{"formula": "V3Co", "sg": "Pm-3n", "case": "+1.6% biaxial strain in the (001) plane", "xc": "PBEsol", "remark": "doubtful", "density of states within about 0.2 eV of the Fermi level [states/eV per atom]": 0.789, "energy relative to the unstrained cell [meV/atom]": 9.106}
{"formula": "Li3CuF6", "sg": "R-3, #148", "xc": "LDA+U", "remark": "doubtful: it includes the strain energy of another functional's geometry", "energy relative to the Pna21 structure [meV/atom]": 2.46}
{"formula": "ordered ScGa0.5Al0.5O3", "sg": "R3, #146", "xc": "PBE", "volume [Å³ per atom]": 11}
{"formula": "Si3C", "sg": "R3m, #160", "case": "-3% [0001] uniaxial strain", "xc": "PBE", "volume [Å³ per atom]": 15}
{"formula": "AlBN2", "sg": "P-6m2, #187", "xc": "MS2", "remark": "doubtful", "hole mass (harmonic mean over directions) [m_e]": 1.908}
{"formula": "tetragonal BaTiO3", "sg": "P4mm, #99", "case": "+2% isotropic strain within the (001) plane", "xc": "PBEsol", "remark": "without LO-TO splitting", "top optical phonon [cm⁻¹]": 490, "experiment": "unstrained BaTiO3 (tetragonal perovskite, P4mm): highest zone-centre phonon 520 cm⁻¹ (powder, 300 K, Raman spectroscopy)"}
{"formula": "LiAg3H4F8", "sg": "R-3m, #166", "case": "P = 3 GPa", "xc": "PBE0@PBE", "calculated band gap [eV]": 4.6}
{"formula": "HfVSe4", "sg": "Pc, #7", "case": "+1.5% isotropic strain within the (001) plane", "xc": "r²SCAN", "net moment [μB per atom]": 0.2}
{"formula": "AlB3N2As2", "sg": "R3m, #160", "xc": "MACE-MPA-0 (machine-learned potential)", "energy of formation [eV per atom]": -0.2}
{"formula": "RuOs", "sg": "Cmmm, #65", "xc": "PBE", "density of states within about 0.2 eV of the Fermi level [states/eV per atom]": 1.356, "mean Fermi velocity [10⁵ m/s]": 4.981, "spin polarisation near the Fermi level [%]": 10.01, "largest spin moment on one atom [μB]": 0.642}
{"formula": "GeSi3O8", "sg": "Pmmm", "case": "at 5 GPa", "xc": "PBEsol", "lattice constant a [Å]": 2.724, "lattice constant b [Å]": 5.963, "lattice constant c [Å]": 5.989, "density [g/cm³]": 4.862, "mean distance to the nearest neighbour [Å]": 1.778, "shortest distance from Ge to its first shell of neighbours [Å]": 1.830}
{"formula": "AuCuIn2", "sg": "P-3m1, #164", "xc": "PBE", "volume [Å³ per atom]": 21}
{"formula": "zinc blende InP", "case": "+1.5% isotropic strain within the (001) plane", "xc": "GW (G₀W₀@PBE)", "calculated smallest direct gap [eV]": 1.020, "experiment": "unstrained InP (zincblende, F-43m): band gap 1.42 eV (direct)"}
{"formula": "ordered Si0.5Ge0.5", "sg": "P3m1, #156", "xc": "GFN1-xTB (tight binding)", "volume [Å³ per atom]": 23}
{"formula": "rock salt VO", "xc": "RPBE", "remark": "not the ground state", "density of states within about 0.2 eV of the Fermi level [states/eV per atom]": 0.972, "mean Fermi velocity [10⁵ m/s]": 2.146, "spin polarisation near the Fermi level [%]": 72.30, "largest spin moment on one atom [μB]": 2.019}
{"formula": "MgIn2N2", "sg": "R-3m, #166", "xc": "TPSS", "remark": "doubtful: the gap is so narrow that the bands may be crossed or inverted", "calculated smallest direct gap [eV]": 0.136}